First-principles data

r²SCAN gives InBP₂ in No. 156 (ε_[0001] = +2%, uniaxial) a volume per atom of 18.4 Å3/atom. MACE-MPA-0 (machine-learned potential) gives Pb₃GeSn₂ in No. 44 an incompressibility of 28 GPa. MACE-MPA-0 (machine-learned potential) gives omega-phase Ti (biaxially strained by +1.6% in the (112̄0) plane, cell otherwise fixed) (remark: without LO-TO splitting) an ω_max(Γ) of 169 cm-1. GGA-PBEsol predicts that CsPbBrCl2 in P4/mmm (+0.75% uniaxial strain along [001]) has a m_e* of 0.20 m₀. GGA-PBE gives the hafnium tungsten titanium silicide HfW₂TiSi₄ in No. 6 (-1% (001) biaxial strain) a N(E) within ~0.2 eV of E_F of 0.380 states/eV per atom. Measurements on Ga2O3 (R-3c) find a band gap of 5.1 eV (α, corundum). HSE06@PBE predicts that α-Ga₂O₃ has a calculated band gap E_g of 4.41 eV. GW (G₀W₀@PBE) gives ordered AlP₀.₅As₀.₅ in No. 115 a calculated minimum vertical band gap of 2.115 eV. Measurements on CdS (F-43m) find a volume of 24.81 Å³/atom (diffraction). PET-OMat-S (machine-learned potential) predicts that the cadmium sulfide CdS in No. 160 has a volume per atom of 26.2 Å3/atom. r²SCAN gives Cd4ZnS3Se2 in R3m (+2.4% biaxial strain in the (0001) plane, other dimensions held) a m_e* of 0.12 m₀. LDA gives SmMn2Si2 in I4/mmm a calculated band gap E_g of 0.00 eV. PBE+D3(BJ) gives CuPt-ordered Ga2AsSb in R3m (remark: doubtful) a N(E) within ~0.2 eV of E_F of 0.025 states/eV per atom. r²SCAN predicts that the calcium titanium vanadium oxide Ca₂TiVO₆ in No. 123 has a total magnetic moment per atom of 0.10 μB/atom. Experimentally, unstrained CuRh2O4 (I41/amd) has a volume of 10.76 Å³/atom (295 K, diffraction). PET-OMat-S (machine-learned potential) gives the copper rhodium oxide CuRh₂O₄ in No. 227 (ε_[110] = +1.5%, uniaxial) a volume per atom of 11.3 Å3/atom. HSE predicts that cryolite-type Na3YF6 in P21/c has a calculated band gap E_g of 8.92 eV. GW (G₀W₀@LDA) predicts that HfZrO4 in P-4m2 (+3% uniaxial strain along [001]) has a calculated minimum vertical band gap of 6.196 eV. MS2 predicts that the hafnium molybdenum rhenium sulfide HfMo₂ReS₈ in No. 156 has a total magnetic moment per atom of 0.04 μB/atom. HSE06@PBE predicts that PbSiC₂ in No. 115 has a calculated minimum vertical band gap of 1.759 eV. GGA-PBEsol gives the Ir-Rh-Pt compound IrRhPt₆ in No. 187 (-1.2% (0001) biaxial strain) a N(E) within ~0.2 eV of E_F of 1.715 states/eV per atom, a total energy per atom referenced to zero strain of 6.467 meV per atom and an average in-plane stress (tensile positive) of -6.413 GPa. SevenNet-0 (machine-learned potential) gives ilmenite-type MnCoO₃ a volume per atom of 10.0 Å3/atom. HSEsol gives Cd2Zn3S3Se2 in R3m a calculated minimum vertical band gap of 2.186 eV. GGA-PBEsol gives BaPbHfZrO₆ in No. 47 (ε_[010] = -2%, uniaxial) (remark: doubtful) a m_e* of 0.59 m₀. GGA-PBEsol predicts that the calcium zirconium tantalum oxide CaZrTa₂O₈ in No. 5 (-1% (100) biaxial strain) has a calculated band gap E_g of 3.55 eV. GGA-PBEsol predicts that InAl₂PAs₂ in No. 119 (at 2 GPa) has a volume per atom of 23.0 Å3/atom. GGA-PBEsol gives NbAlN2 in P-6 a density of 5.810 g/cm3, an avg. NN distance r_NN of 1.975 angstrom, an a-axis lattice constant of 5.034 angstrom, a unit-cell edge length c of 5.779 angstrom and an average Al-site bond length (first coordination sphere) of 1.981 angstrom. GGA-PBEsol predicts that the vanadium tungsten nitride VWN₂ in No. 44 (+2% (010) biaxial strain) has a first-shell N bond distance (max.) of 2.141 angstrom and an ε_⊥ (normal to the (010) plane) of -0.924 %. GGA-PBE predicts that the copper zinc scandium selenide CuZn₂ScSe₄ in No. 121 (-3% (001) biaxial strain) (remark: doubtful) has an average in-plane stress (tensile positive) of -1.718 GPa. GGA-PBEsol gives the rubidium lithium tantalum oxide RbLiTa₂O₆ in No. 155 a volume per atom of 12.4 Å3/atom. GGA-PBEsol gives MgPdTe4 in P21/c (+1% biaxial strain in the (010) plane, other dimensions held) a N(E) within ~0.4 eV of E_F of 0.456 states/eV per atom, a total energy per atom referenced to zero strain of 1.807 meV per atom and an average in-plane stress (tensile positive) of 1.099 GPa. LAK gives tetragonal rutile SnO₂ (+1.2% (001) biaxial strain) a total energy per atom referenced to zero strain of 3.213 meV per atom and an average in-plane stress (tensile positive) of 3.756 GPa. PET-OMat-S (machine-learned potential) gives Bi₃Sb₂Te₅ in No. 166 (at 3 GPa) a volume per atom of 30.1 Å3/atom. GGA-PBE predicts that the potassium scandium silver sulfide KSc₂AgS₄ in No. 10 has a calculated band gap E_g of 1.32 eV. rSCAN predicts that TaNbMo2Ir4Si4 in Pm has a N(E) within ~0.4 eV of E_F of 0.400 states/eV per atom, a near-E_F spin polarization of 2.88 % and a largest single-site spin moment (m_max) of 0.598 μB.